Simulation summary

Al<sub>3</sub>Mo<sub>4</sub> in I4/mmm, neutral molybdenum vacancy (next to 5 Al and 9 Mo), periodic cell with 35 atoms
functional: DFT (LDA)
density of states within about 0.4 eV of the Fermi level: 0.506 states/eV per atom

KAlTe2 in C2/c
functional: DFT (PBEsol)
formation energy: -0.73 eV per atom

ordered Hf<sub>0.5</sub>Ti<sub>0.5</sub>In<sub>0.5</sub>Al<sub>0.5</sub> in I4/mmm
functional: hybrid DFT (HSE06)
volume: 18.8 Å³ per atom

GeMgTa in P4/nmm
functional: DFT (r2SCAN)
density of states within about 0.2 eV of the Fermi level: 0.363 states/eV per atom

Bi<sub>3</sub>CuHf<sub>2</sub> in P-4m2, antimony at the bismuth position (8-fold site), substituted fraction x = 1/12
functional: DFT (LDA)
density of states within about 0.4 eV of the Fermi level: 0.587 states/eV per atom

MgHf2C in R-3m, (11-20) surface, 8.1 Å film
functional: TM
density of states within about 0.2 eV of the Fermi level: 0.797 states/eV per atom

Fe<sub>6</sub>Ge<sub>4</sub>Mg in R-3m
functional: DFT (PBEsol)
density of states within about 0.4 eV of the Fermi level: 0.887 states/eV per atom
spin polarisation near the Fermi level: -47.26 %
largest spin moment on one atom: 1.692 μB

Ca<sub>2</sub>Pd<sub>3</sub>Zn in R-3m, neutral calcium vacancy, vs. pure elements, 24 atoms/cell
functional: DFT (r2SCAN)
formation energy: 1.36 eV

In2Al3N5 in I-4m2, C substituting for N (site 3 of 3), 1 in 25
functional: B3PW91
theoretical widest gap near the Fermi level: 1.914 eV
theoretical gap between filled and empty levels: 1.914 eV
net spin moment of the cell: 1 μB
largest spin moment on one atom: 0.296 μB

Ba3NiRu2Ir3As6 in F222
functional: DFT (r2SCAN)
formation energy: -0.78 eV per atom

Ba3NiO4 in R-3c, Ti substituting for Ni, 1 in 4
functional: DFT (r2SCAN)
net spin moment of the cell: 6 μB

zirconium disulfide in R-3m, freestanding sheet, 1L
functional: rVV10
ionization potential: 6.60 eV
measured: ZrS2 (P-3m1): ionisation energy 6.9 eV (single crystal, (001) face, photoemission threshold)

BaCd, slab model of the (110) surface, ~9 Å thick, outermost Ba replaced by Ca
functional: DFT (PBEsol)
density of states within about 0.2 eV of the Fermi level: 0.859 states/eV per atom

ordered LiTiPtAl<sub>0.25</sub>Ga<sub>0.75</sub> in I4mm
functional: DFT (r2SCAN)
density: 8.519 g/cm³
mean distance to the nearest neighbour: 2.622 Å
lattice constant a: 6.528 Å
lattice constant c: 11.30 Å
mean distance from Ga to its 10 nearest neighbours: 2.733 Å
mean distance from Al to its 10 nearest neighbours: 2.730 Å

Hg3Zn2Se5 in Cm, Ag substituting for Hg (site 2 of 3), 1 in 9
functional: DFT (PBEsol)
remark: doubtful
net spin moment of the cell: 0.448 μB
largest spin moment on one atom: 0.045 μB

CsCr5S8 in C2/m, Cl substituting for S (site 1 of 4), 1 in 16
functional: hybrid DFT (HSE06)
remark: not the ground state
theoretical widest gap near the Fermi level: 1.115 eV
theoretical gap between filled and empty levels: 0.141 eV
net spin moment of the cell: 31 μB
largest spin moment on one atom: 3.325 μB

Cd4HgS3Te2 in Cm, neutral Hg-on-Cd antisite (next to 3 S and 1 Te), 30-atom cell
functional: hybrid DFT (HSE06)
theoretical widest gap near the Fermi level: 0.334 eV
theoretical gap between filled and empty levels: 0.334 eV

Mg<sub>3</sub>Nb<sub>6</sub>O<sub>11</sub> in P-3m1, barium at the magnesium position (6-fold site), substituted fraction x = 1/6
functional: vdW-DF-cx
remark: doubtful: it includes the strain energy of another functional's geometry
substitution energy: 2.42 eV

AuO<sub>2</sub>Pd in P6<sub>3</sub>/mmc, neutral palladium on the gold site, periodic cell with 32 atoms
functional: hybrid DFT (HSE06)
density of states within about 0.4 eV of the Fermi level: 0.436 states/eV per atom

Ca<sub>3</sub>Ni<sub>8</sub>Y in Cm, neutral calcium on the nickel site (site 2 of 4), vs. pure elements, 36 atoms/cell
functional: DFT (PBEsol)
formation energy: 2.29 eV

W4Rh5Zn in P4/mmm, (110) surface, 5.8 Å film
functional: hybrid DFT (HSE06)
work function: 4.65 eV

CoPtZr<sub>4</sub> in P4/mcc, (110) surface plane, 9.1 Å thick film
functional: hybrid DFT (HSE06)
remark: doubtful: it includes the strain energy of another functional's geometry
surface energy: 1.65 J/m²

TlIO4 in I41/a, neutral O vacancy, 24-atom cell
functional: DFT (r2SCAN)
theoretical widest gap near the Fermi level: 2.145 eV
theoretical gap between filled and empty levels: 2.145 eV

TiCrIrZn in F-43m, (110) surface, 6.4 Å film
functional: DFT (r2SCAN)
remark: doubtful
surface energy: 2.31 J/m²